{"formula": "cubic Ga3Zn", "sg": "Pm-3m", "case": "fixed Au3Zn cell", "xc": "PBE", "electronic density of states near the Fermi level (within about 0.2 eV) [states/eV per atom]": 0.330, "Fermi velocity averaged over the Fermi surface [10⁵ m/s]": 15.12}
{"formula": "tetragonal PbSnO2Se", "sg": "I4mm", "case": "at p = 9 GPa", "xc": "r2SCAN", "electronic density of states near the Fermi level (within about 0.2 eV) [states/eV per atom]": 0.279}
{"formula": "trigonal B2AlP2Sb", "sg": "P3m1", "xc": "MS2", "hole effective mass (harmonic mean over directions) [m_e]": 0.306}
{"formula": "Sr2HfTiO6", "sg": "P4/m", "xc": "PBE", "remark": "doubtful: it includes the strain energy of another functional's geometry", "ΔEf [eV/atom]": -3.19}
{"formula": "TaNbN", "sg": "Cm", "case": "-1.6% biaxial strain in the (001) plane", "xc": "PBEsol", "electronic density of states near the Fermi level (within about 0.2 eV) [states/eV per atom]": 0.359, "ΔE vs. the undeformed cell [meV atom⁻¹]": 10.14, "⟨σ∥⟩ (tension positive) [GPa]": -8.110}
{"formula": "orthorhombic BC2N", "sg": "Pmm2", "case": "(100) biaxial strain, ε = -1.5%", "xc": "SevenNet-0+D3(BJ) (machine-learned potential)", "ΔE vs. the undeformed cell [meV atom⁻¹]": 7.259, "⟨σ∥⟩ (tension positive) [GPa]": -13.60}
{"formula": "Li2TaNbO6", "sg": "R-3", "case": "+1% uniaxial strain along [11-20]", "xc": "MACE-MPA-0 (machine-learned potential)", "ΔE vs. the undeformed cell [meV atom⁻¹]": 0.748, "uniaxial normal stress (compression negative) [GPa]": 2.181}
{"formula": "orthorhombic silicon(IV) oxide", "sg": "Ima2", "case": "(001) biaxial strain, ε = +1%", "lab value": "unstrained SiO2 (P3221): volume 12.57 Å³/atom (diffraction)", "xc": "non-SCC DFTB (tight binding)", "atomic volume [Å³ per atom]": 17.1}
{"formula": "tetragonal strontium titanium trioxide", "sg": "P4mm", "case": "(001) biaxial strain, ε = -0.8%", "lab value": "unstrained SrTiO3 (cubic perovskite): smallest direct gap 3.75 eV (298 K, Gamma-Gamma)", "xc": "GW (G₀W₀@LDA)", "calculated min. direct gap [eV]": 4.089}
{"formula": "tetragonal ZrNbN2", "sg": "P4/mmm", "xc": "MACE-MPA-0 (machine-learned potential)", "atomic volume [Å³ per atom]": 11.6}
{"formula": "ZrTiNbN3", "sg": "Imm2", "case": "-0.8% biaxial strain in the (001) plane", "xc": "PBEsol", "electronic density of states near the Fermi level (within about 0.2 eV) [states/eV per atom]": 0.384, "ΔE vs. the undeformed cell [meV atom⁻¹]": 2.385, "⟨σ∥⟩ (tension positive) [GPa]": -4.470}
{"formula": "monoclinic TaSnSe4", "sg": "P2/m", "xc": "LDA", "atomic volume [Å³ per atom]": 23.9}
{"formula": "InGaP2", "sg": "P3m1", "case": "+1.2% biaxial strain in the (0001) plane", "xc": "GFN1-xTB (tight binding)", "ΔE vs. the undeformed cell [meV atom⁻¹]": 2.982, "⟨σ∥⟩ (tension positive) [GPa]": 1.640}
{"formula": "Mg2ZnO3", "sg": "P-3m1", "case": "+1.5% biaxial strain in the (0001) plane", "xc": "HSE06@PBE", "calculated min. direct gap [eV]": 4.956}
{"formula": "orthorhombic Lu2CoRu5B4", "sg": "Cmmm", "case": "(010) biaxial strain, ε = -1%", "xc": "PBEsol", "unit-cell edge length a [Å]": 5.381, "b-axis lattice constant [Å]": 9.229, "c [Å]": 5.892, "calculated density [g/cm^3]": 10.87, "mean distance to the closest neighbouring atom [Å]": 2.253, "shortest Co–neighbor distance in the first coordination shell [Å]": 2.087}
{"formula": "tetragonal HfZrGe2O8", "sg": "I-4", "xc": "PBEsol", "atomic volume [Å³ per atom]": 10.3}
{"formula": "WNb3Se7Te", "sg": "P3m1", "case": "+1.5% biaxial strain in the (0001) plane", "xc": "PBE+D3(BJ)", "calculated band gap [eV]": 0.00}
{"formula": "trigonal CdMgSSe", "sg": "P3m1", "case": "(0001) biaxial strain, ε = +1.5%", "xc": "PBE", "remark": "without LO-TO splitting", "maximum zone-center phonon frequency (no LO-TO splitting) [cm^-1]": 315}
{"formula": "Sc2AlN3", "sg": "I-4m2", "xc": "PBEsol", "remark": "without LO-TO splitting", "maximum zone-center phonon frequency (no LO-TO splitting) [cm^-1]": 696}
{"formula": "tetragonal chromium orthoniobate", "sg": "I-4m2", "xc": "vdW-DF-C09", "atomic volume [Å³ per atom]": 11.8}
{"formula": "cubic Ba2TiSnO6", "sg": "Fm-3m", "case": "(110) biaxial strain, ε∥ = +2.25%, ε⊥ = 0", "xc": "PBE", "lowest q = 0 optical phonon frequency ν_opt (minus sign if imaginary) [cm^-1]": 99.61, "direction-averaged optical dielectric constant": 5.470, "directionally averaged long-wavelength refractive index": 2.339}
{"formula": "hexagonal diplatinum silicide", "sg": "P63/mmc", "case": "at p = 6 GPa", "xc": "PBEsol", "electronic density of states near the Fermi level (within about 0.2 eV) [states/eV per atom]": 0.424}
{"formula": "trigonal LuYO3", "sg": "P3m1", "xc": "PBE", "average electron effective mass [m_e]": 0.80}
{"formula": "Ge3C5", "sg": "P-43m", "xc": "r2SCAN", "remark": "doubtful: it includes the strain energy of another functional's geometry", "ΔEf [eV/atom]": 0.67}
{"formula": "cubic B4PN3", "sg": "P-43m", "xc": "PBE+D3(BJ)", "incompressibility [GPa]": 281}
{"formula": "Mn2CoO3", "sg": "Immm", "case": "-2.4% biaxial strain in the (001) plane, other dimensions held", "xc": "rigid-ion Morse (force field)", "ΔE vs. the undeformed cell [meV atom⁻¹]": 13.19, "⟨σ∥⟩ (tension positive) [GPa]": -8.916}
{"formula": "orthorhombic CuZnS2", "sg": "Pmc21", "xc": "PBE", "unit-cell edge length a [Å]": 3.727, "b-axis lattice constant [Å]": 6.505, "c [Å]": 6.268, "calculated density [g/cm^3]": 4.219, "mean distance to the closest neighbouring atom [Å]": 2.290, "shortest S–neighbor distance in the first coordination shell [Å]": 2.271}
{"formula": "Ni7Au", "sg": "Fm-3m", "xc": "EAM (force field)", "atomic volume [Å³ per atom]": 11.6}
{"formula": "trigonal SrCr2Ge2O8", "sg": "P-3", "xc": "PBE+U", "ΔEf [eV/atom]": -2.25}
{"formula": "monoclinic Nb3VO8", "sg": "P2/m", "case": "(001) biaxial strain, ε = -3%", "xc": "PBE", "calculated band gap [eV]": 0.00}
{"formula": "rhombohedral Ga6AlP2As5", "sg": "R3m", "case": "+2% axial strain along [0001] at fixed cross-section", "xc": "LDA", "average electron effective mass [m_e]": 0.04}
{"formula": "tetragonal Al3SbAs2", "sg": "I-4m2", "xc": "PBEsol", "lowest q = 0 optical phonon frequency ν_opt (minus sign if imaginary) [cm^-1]": 67.94}